monoclinic NaOH (P21/m, no. 11), (010) face, 6.8 Å film
functional: HSE06@PBE
ionization energy: 5.61 eV

ZrCl4 (P2/c)
functional: vdW-DF-C09
remark: doubtful: it includes the strain energy of another functional's geometry
energy of formation: -2.10 eV/atom
measured: formation enthalpy -230 kcal/mol, or -1.99 eV/atom (298 K)

pyrite-type OsSe2, S_Se, 1 in 16
functional: PET-MAD-S 1.6 (machine-learned potential)
substitution energy: -0.19 eV

GeS2, two-dimensional structure
functional: HSE06
electron affinity: 3.89 eV

orthorhombic Nb2AsP (Imm2, no. 44), (010) face, 3.4 Å film
functional: PET-OMat-S (machine-learned potential)
surface energy: 1.82 J/m2

rhombohedral ZnGeN2 (R3m, no. 160), (11-20) face, 4.8 Å film
functional: LDA
electron affinity: 5.42 eV

InAl2P3 (P3m1), neutral In interstitial, 24-atom cell, from the pure elements
functional: PBEsol
remark: doubtful: it includes the strain energy of another functional's geometry
defect formation energy: 3.77 eV

SnC, two-dimensional structure
functional: PBEsol
ionization energy: 4.63 eV

Zr2TiSnS8 (C2/m), neutral Sn-on-S antisite (next to 1 Sn and 2 Zr), 24-atom cell, from the pure elements
functional: PET-OMat-S (machine-learned potential)
defect formation energy: 0.74 eV

ζ-Fe2N-type W2C, (001) face, 7.8 Å film
functional: PBEsol
surface energy: 3.77 J/m2

bcc Au
functional: PBEsol
density of states within about 0.2 eV of the Fermi level: 0.295 states/eV per atom
mean Fermi velocity: 13.63 10⁵ m/s

orthorhombic SiGe2 (C2221, no. 20)
functional: GFN1-xTB (tight binding)
theoretical band gap: 0.82 eV

trigonal In3NPAs (P3m1, no. 156), N_P^{×} (site 2 of 2), 36-atom cell, from the pure elements
functional: PBE
remark: doubtful
defect formation energy: 0.93 eV

trigonal CdZnO2 (P3m1, no. 156), (11-20) face, 5.1 Å film
functional: LDA
ionization energy: 5.97 eV

orthorhombic TiNbGe2 (Cmmm, no. 65)
functional: PW91
density of states within about 0.2 eV of the Fermi level: 0.583 states/eV per atom

orthorhombic HfTiZr2O8 (C222, no. 21), Sb_Zr, 1 in 6
functional: PBE
remark: doubtful: it includes the strain energy of another functional's geometry
substitution energy: 8.43 eV

rhombohedral Ge3Si (R3m, no. 160), (11-20) face, 9.9 Å film, hydrogen-capped
functional: HSE06@PBE
theoretical smallest direct gap: 1.611 eV

tetragonal ZrAl3, W_Zr, 25% W
functional: TPSS
density of states within about 0.4 eV of the Fermi level: 0.352 states/eV per atom

cubic Co (Fm-3m, no. 225), (111) face, 16.2 Å film
functional: PBE
surface energy: 2.08 J/m2
measured: Co (Fm-3m): mean surface energy 2.282 J/m² (high temperature, near melting point)

L12 PtAu3 (Pm-3m), neutral Au vacancy, 32-atom cell
functional: r²SCAN
density of states within about 0.4 eV of the Fermi level: 0.446 states/eV per atom

orthorhombic In3P2Sb (Imm2, no. 44), (010) face, 12.9 Å film
functional: PBE
remark: doubtful: it includes the strain energy of another functional's geometry
surface energy: 0.58 J/m2

In5GaN6 (P31m), (10-10) surface, 10.4 Å film
functional: optB88-vdW
ionization energy: 5.51 eV

KRb3H4 (Pm-3m)
functional: PBEsol
energy of formation: -0.19 eV/atom

rhombohedral FePd (R-3m, no. 166), (11-20) face, 6.7 Å film
functional: LDA
remark: doubtful: it includes the strain energy of another functional's geometry
surface energy: 2.45 J/m2

PbSnS2, two-dimensional structure
functional: HSE06@PBE
remark: doubtful
ionization energy: 4.24 eV

V2Cl3Br3, S_Cl in a sheet, 16.7% S
functional: SCAN
net spin moment of the cell: 7 μB
largest spin moment on one atom: 1.889 μB

rhombohedral LiAc4HgGe2 (R-3m, no. 166), Mg_Hg, 1 in 4
functional: PBEsol
density of states within about 0.4 eV of the Fermi level: 0.835 states/eV per atom

pyrochlore La2Ti2O7 (Fd-3m), Al substituting for Ti, 1 in 8
functional: r²SCAN
remark: doubtful: the moment doesn't fit the electron count, so bands are partly filled on this k-mesh
theoretical widest gap near the Fermi level: 3.350 eV
theoretical gap between filled and empty levels: 0.000 eV
measured: La2Ti2O7 (P21): optical gap 4.05 eV (from a Tauc plot, at an unstated temperature, by diffuse reflectance, on a powder)

GeSc2Te4 (I-4m2), (100) surface, 5.9 Å film
functional: LDA
remark: doubtful: it includes the strain energy of another functional's geometry
surface energy: 0.32 J/m2

AlBN2 (R3m), (11-20) surface, 4.3 Å film
functional: rSCAN
electron affinity: 3.46 eV

rhombohedral GeSb2Te4 (R-3m, no. 166), (10-11) face, 11.0 Å film
functional: r²SCAN
remark: doubtful: it includes the strain energy of another functional's geometry
surface energy: 0.20 J/m2

rock salt AgCl, (001) face, 16.3 Å film
functional: r²SCAN
electron affinity: 4.16 eV
measured: AgCl (Fm-3m): electron affinity 3 eV